Calculated properties

At the DFT-r2SCAN level, RuCoIrPtSi8 (Pmm2) (+2.4% biaxial strain in the (001) plane, other dimensions held) shows a density of electronic states g(E) within roughly 0.4 eV on either side of the Fermi level of 0.299 states/eV per atom, a strain energy of 20.67 meV atom⁻¹ and a ⟨σ_∥⟩ (tension positive) of 9.062 GPa.
At the WC level, AuCu3-type YTl3 (Pm-3m) shows an average volume per atom of 25.5 Å³/atom. Experimentally, it has a volume of 25.71 Å³/atom (diffraction).
According to PET-MAD-S 1.6 (machine-learned potential), orthorhombic Mg4PTe2Br (Pmm2) has a lowest Γ-point phonon frequency excluding acoustic modes (imaginary reported as negative) of 38.60 1/cm.
At the DFT-HSE06 level, Hf3GeO8 (P2/m) shows a theoretical smallest valence-to-conduction band gap at the same k-point of 4.090 eV.
According to MACE-MPA-0 (machine-learned potential), CoAg2Cu (P2/m) has a modulus of rigidity (Hill average) of 42.39 GPa, a Hill-averaged Young's modulus of 113.3 GPa, a Hill-averaged Poisson ratio of 0.337, an aggregate compressional wave velocity V_P of 4.286 km s⁻¹, a transverse acoustic velocity v_T in polycrystalline form of 2.126 km s⁻¹ and a Debye temperature derived from elastic moduli of 288.3 K.
According to HSE06@PBE, monoclinic Pb2HfGeN4 (Cm) (+3% [100] uniaxial strain, lateral dimensions fixed) has a theoretical smallest valence-to-conduction band gap at the same k-point of 3.169 eV.
According to WC, wurtzite GaAs (P63mc) has a bulk modulus B_0 of 71 GPa. Experimentally, GaAs (cubic, F-43m) has a bulk modulus of 75 GPa.
At the PW91 level, wurtzite AlAs (P63mc) shows an elastic stiffness c33 of 142.5 GPa and an elastic stiffness c44 of 32.08 GPa.
At the DFT-PBEsol level, tetragonal strontium iron tin oxide Sr2FeSnO6 (P4/mmm) shows a lattice constant a of 3.965 Å, a lattice constant c of 7.803 Å, a calculated density of 6.034 g/cm³ and an average nearest-neighbor distance of 2.074 Å.
At the PBEsol+D3 level, orthorhombic MgZnSiO4 (I212121) shows a hole effective mass m_h* harmonically averaged over directions of 3.175 m₀.
At the DFT-PBEsol level, tetragonal rubidium lanthanum gold oxide RbLaAu4O8 (I-4) shows a lattice constant a of 6.283 Å, a lattice constant c of 10.18 Å, a calculated density of 9.427 g/cm³ and an average nearest-neighbor distance of 2.092 Å.
According to DFT-PBE, hexagonal sodium niobium oxide NaNbO2 (P-6m2) has a ΔE_f of -1.66 eV atom⁻¹.
According to DFT-PBEsol, double perovskite Ba2YBiO6 has a Hill-averaged Poisson ratio of 0.260, an aggregate compressional wave velocity V_P of 5.627 km s⁻¹, a transverse acoustic velocity v_T in polycrystalline form of 3.205 km s⁻¹ and a Debye temperature derived from elastic moduli of 423.4 K.
According to DFT-r2SCAN, rhombohedral calcium ruthenium iron oxide Ca3RuFeO6 (R-3c) has a max. atomic spin moment m_s of 3.810 μ_B.
At the rev-vdW-DF2 level, monoclinic Mo4STe7 (Pm) (+2.4% shear deformation between [100] and [001]) shows a theoretical smallest valence-to-conduction band gap at the same k-point of 0.739 eV.
According to AM05, rhombohedral rubidium tin oxide Rb2Sn2O3 (R-3m) (remark: doubtful: the differences between the cells may be largely numerical noise or rounding) has a hole effective mass m_h* harmonically averaged over directions of 0.250 m₀.